First-principles data

crystal, symmetry, system, functional, remark, ionisation energy [eV], measured
alpha-cristobalite germanium oxide, P4₁2₁2, "(001)-oriented surface, d_slab = 9.1 Å", PW91, -, 8.1, -
ZB gallium monoarsenide, -, "(110)-oriented surface, d_slab = 10.0 Å", SCAN, -, 5.1, ionisation energy = 5.47 eV ((110) face)
In₅NP₂As₂, R3m, "(112̄0)-oriented surface, d_slab = 4.2 Å", RPBE, -, 5.1, -
AlBN₂, P3m1, "(112̄0)-oriented surface, d_slab = 7.1 Å", GGA-PBE, -, 4.9, -
tetragonal lithium indate, -, "(110)-oriented surface, d_slab = 7.7 Å", HSE06@PBE, -, 6.4, -
diamond cubic elemental silicon, Fd3̄m, "(001)-oriented surface, H-terminated 17.8 Å slab", optB88-vdW, -, 5.1, -
Ga₃PAs₂, I4̄m2, "(100)-oriented surface, d_slab = 4.0 Å", PBEsol+D3, -, 5.3, -
MgCd₃O₄, Amm2, "(010)-oriented surface, d_slab = 8.7 Å", GGA-PBEsol, -, 5.4, -
CuPt-ordered Ga₂AsSb, -, "(112̄0)-oriented surface, d_slab = 4.2 Å", GGA-PBEsol, -, 5.1, -
SrMgO2, Pnma, "(001) surface, 17.1 Å film", GGA-PBE, -, 5.5, -
gallium(III) phosphate, I4̄, "(100)-oriented surface, d_slab = 4.9 Å", HSE, -, 9.5, -
WMoO₄, Cm, "2D slab, layer count 2", GGA-PBE, -, 6.5, -
3R-molybdenum(IV) selenide, R3m, "2D slab, layer count 2", PBE+D3(BJ), doubtful, 5.0, -
rhombohedral Bi2Se3, R-3m, "sheet, 2 layers", PBE+D3(BJ), -, 5.6, -
tin(IV) oxide, P4₂/nmc, "(100)-oriented surface, d_slab = 7.2 Å", RPBE, -, 6.6, SnO2 (P42/mnm): ionisation energy = 7.9 eV
CdAl₂SnSb₄, Cm, "(010)-oriented surface, d_slab = 11.2 Å", vdW-DF, -, 4.6, -